First-principles data

crystal; symmetry; measured; theory; remark; mean atomic volume [Å3/atom]
Mo6Mn4CoPd; I4/mmm; -; DFT (PBEsol); -; 13.3
Ag2Pd2Al3; Imm2; -; HSE06 hybrid DFT; doubtful: it relaxed to a cell whose proportions differ from the given one's by over 8%; 15.6
CrCoPt2; P4/mmm; volume 13.66 Å³/atom (diffraction); MACE-MPA-0 (machine-learned potential); -; 14.0
AgGaSrZn2; Imm2; -; DFT (PBEsol); -; 20.4